Simulation summary

We ran r²SCAN on the 99Ru Mössbauer resonance in cubic IrRuTiHf [F4̄3m] and found that its isomer shift at Ru nuclei with respect to a metallic Ru absorber is -0.16 mm/s and its quadrupole coupling eQV_zz at the Ru site is 0.00 mm/s. We ran r2SCAN+U on triclinic Na₂VSO₄F₃ [P1̄] and found that its elastic constant C44 is 37.6 GPa, its elastic constant C55 is 24.9 GPa, its elastic constant C66 is 21.1 GPa, its elastic constant C14 is 3.0 GPa, its elastic constant C15 is 7.2 GPa and its elastic constant C16 is -1.6 GPa. We ran r²SCAN on tetragonal SnAgMg₆ [P4/mmm] and found that its V_zz(Ag) is -1.89 ×10²¹ V/m², its asymmetry parameter of the electric field gradient at Ag is 0.00, its V_zz(Sn) is 7.45 ×10²¹ V/m² and its asymmetry parameter of the electric field gradient at Sn is 0.00. When monoclinic C₄H₁₆N₂O₈S₂Zn [C2/m] is calculated with r2SCAN+rVV10, the formation energy is -0.73 eV per atom. We ran r2SCAN+rVV10 on triclinic Fe(C₄H₄N₈)(SCN)₂·2H₂O [P1̄] and found that its elastic constant C11 is 44.5 GPa, its elastic constant C12 is 17.0 GPa, its elastic constant C13 is 28.1 GPa, its elastic constant C22 is 41.4 GPa, its elastic constant C23 is 50.7 GPa and its elastic constant C33 is 86.7 GPa. When tetragonal Sc₄CBi₂ [I4/mmm] is calculated with r²SCAN, the electron occupation of the 6p subshell per bismuth atom is 4.0 and the occupied Bi 6p band center relative to the Fermi level is -3.33 eV. We ran r²SCAN on monoclinic UFeCsN₃ [P2₁/m] and found that its magnitude of m_s(Fe) with SOC is 2.78 μB. When monoclinic NaVH₂P₂O₈ [C2/c] is calculated with r2SCAN+U, the elastic constant C44 is 22.9 GPa, the elastic constant C55 is 31.2 GPa, the elastic constant C66 is 61.1 GPa, the elastic constant C15 is 3.5 GPa, the elastic constant C25 is 0.5 GPa and the elastic constant C35 is 0.4 GPa. We ran HSE on rhombohedral EuOF and found that its calculated energy band gap is 3.31 eV. We ran r²SCAN on tetragonal Zn₇CuSr₂ [P4̄m2] and found that its Bader volume averaged over Sr sites is 19.2 Å^3, its Bader volume averaged over Cu sites is 18.7 Å^3 and its Bader volume averaged over Zn sites is 20.0 Å^3. When monoclinic Sn₂SCl₂ [P2₁/m] is calculated with r2SCAN+rVV10, the V_zz(S) is -2.78 ×10²¹ V/m², the asymmetry parameter of the electric field gradient at S is 0.98, the S quadrupolar coupling magnitude is 4.67 MHz and the highest S NQR frequency is 2.68 MHz. When orthorhombic Zn₈Cu₂Ir [Immm] is calculated with r²SCAN, the Bader volume averaged over Ir sites is 20.1 Å^3, the Bader volume averaged over Cu sites is 13.5 Å^3 and the Bader volume averaged over Zn sites is 12.9 Å^3. We ran r²SCAN on cubic GaCuIrNi [F4̄3m] and found that its interband imaginary permittivity ε″ at 3 eV is 12 and its interband imaginary permittivity ε″ at 5 eV is 7.5. We ran r²SCAN on La2IrZnC [P4/mmm] and found that its Bader volume averaged over La sites is 23.0 Å^3, its Bader volume averaged over Ir sites is 26.7 Å^3, its Bader volume averaged over Zn sites is 27.1 Å^3 and its Bader volume averaged over C sites is 11.8 Å^3. When rhombohedral PtS₂ [R3̄m] is calculated with r2SCAN+rVV10, the Pt–S nearest-neighbor distance is 2.38 Å. When tetragonal MnSmSi [P4/nmm] is calculated with r²SCAN, the solar absorptance of an opaque sample is 50 %, the luminous transmittance of a 10 nm thick film is 26 %, the energy width ΔE of the hyperbolic window is 0.00 eV and the average imaginary part of the interband relative permittivity (800–2500 nm) is 25. When monoclinic Sn₂SbSe₆ [C2/m] is calculated with r2SCAN+rVV10, the interband imaginary permittivity ε″ at 3 eV is 5.3 and the interband imaginary permittivity ε″ at 5 eV is 12. When triclinic C₁₃H₂₀O₆S [P1̄] is calculated with r2SCAN+rVV10, the average Bader charge of C is 0.22 e, the average Bader charge of H is 0.10 e, the average Bader charge of O is -1.25 e and the average Bader charge of S is 2.56 e. We ran r²SCAN on TmPtSi [Pnma] and found that its unscreened plasma energy of the conduction electrons is 4.28 eV, its lowest bare plasma energy over all polarisations is 3.53 eV, its lowest plasmon energy is 17.06 eV, its solar absorptance of an opaque sample is 48 %, its luminous transmittance of a 10 nm thick film is 34 % and its energy width ΔE of the hyperbolic window is 0.00 eV. When triclinic Ti₃Mn₃Sb₂O₁₆ [P1] is calculated with r2SCAN+U, the volume per atom is 11.7 Å3/atom. We ran r²SCAN on tetragonal Al₂Pd₅Ce [I4/mmm] and found that its total magnetic moment per atom is 0.10 μB/atom. When it is measured, the saturation moment per atom is 0.25 μB (tetragonal ZrNi2Al5-type, single crystal, in a saturating field, 0.3 K, capacitive Faraday magnetometry). We ran r2SCAN+rVV10 shifted to the HSE06 gap on Hg2Cd2ZnSe5 [I-4m2] and found that its calculated onset–gap separation (E_onset − E_gap) is 0.03 eV, its absorption threshold for vertical transitions at α = 10 μm⁻¹ is 2.05 eV, its linear absorption coefficient (direct transitions, 589 nm) is 11 per μm and its η_max of an ideal 0.5 μm thick solar cell (direct transitions only) is 24.5 %. When monoclinic V₂ZrSe₄ [Cm] is calculated with r²SCAN, the formation energy relative to the convex hull is 0.0 meV/atom, the atomisation energy per atom is 4.87 eV per atom and the ρ is 5.71 g cm⁻³. We ran r²SCAN on monoclinic Cu₃Cs₄F₁₀ [C2] and found that its hole effective density of states (Nv) at 300 K is 4.1e+20 cm^-3, its energy offset ΔE to the next same-spin valence band is 0.37 eV and its absolute VBM↑–VBM↓ separation is 0.67 eV.